Calculations on Mg2PbGeN4 in Pmn21 (constrained to the Mg2SnGeN4 lattice) with DFT-HSE06 yield a calculated Eg^dir of 2.050 eV.

With HSEsol+SOC, we obtain for CaHOBr in P63mc a calculated Eg^dir of 5.530 eV.

With GW (G0W0@HSE06), we obtain for TaMnCoAl in F-43m a calculated Eg^dir of 0.794 eV.

When BiSI (Pnma) is measured, the smallest direct gap is 1.63 eV (room-temperature photoluminescence peak). Calculations on BiSI in P3m1 with r²SCAN+D3(BJ) yield a calculated Eg^dir of 2.278 eV.

Calculations on LiBaP in P63/mmc with PBEsol+D3 yield a calculated Eg^dir of 0.901 eV.

Calculations on Sr6SiGeO2 in Imm2 (2 GPa) with DFT-HSE06 yield a calculated Eg^dir of 0.526 eV.

With DFT-PBEsol, we obtain for Na2CdSnTe4 in I-4 a calculated Eg^dir of 1.109 eV.

With DFT-PBEsol, we obtain for CaGa2SiN4 in I-42m a calculated Eg^dir of 2.169 eV.

With DD-RSH-CAM, we obtain for CaAlGa3O7 in P1 (+2% axial strain along [010] at fixed cross-section) a calculated Eg^dir of 6.845 eV.

Calculations on KGaS3 in Cmc21 with PBE0-1/3 yield a calculated Eg^dir of 2.784 eV.

With WC, we obtain for K2LiAs in R3m (on the lattice of K2LiP) a calculated Eg^dir of 0.352 eV.

Calculations on Al3B2P3As2 in R3m ((0001) biaxial strain, ε = +1.5%) with HSEsol yield a calculated Eg^dir of 1.285 eV, a total energy per atom referenced to zero strain of 5.117 meV/atom and a direction-averaged in-plane stress σip (positive for tension) of 3.064 GPa.